First-principles data

TlGe$_3$TeBr$_5$ [P3m1]
functional: optB86b-vdW
volume: 30.2 Å³/atom

TlPbSeCl [P4/mmm]
functional: r2SCAN+rVV10
volume: 30.2 Å³/atom

ReLi$_5$O$_6$ [C2/m]
functional: r2SCAN
volume: 8.5 Å³/atom
experimental value: volume 8.70 Å³/atom (diffraction)

MoO$_3$ [I23]
functional: r2SCAN+rVV10
volume: 12.9 Å³/atom
experimental value: MoO3 (Pnma): volume 12.68 Å³/atom (diffraction)

Pt$_2$KPo$_3$ [R$\bar{3}$m]
functional: r2SCAN+rVV10
volume: 31.0 Å³/atom

Ga$_4$Ni$_3$Na$_4$K$_4$ [P$\bar{3}$m1]
functional: r2SCAN+rVV10
volume: 32.6 Å³/atom

PdZnCl$_5$ [I$\bar{4}$]
functional: PBE
volume: 22.9 Å³/atom

AgKSe [P6$_3$/mmc]
functional: r2SCAN+rVV10
volume: 26.4 Å³/atom
experimental value: AgKSe (P4/nmm): volume 25.84 Å³/atom (diffraction)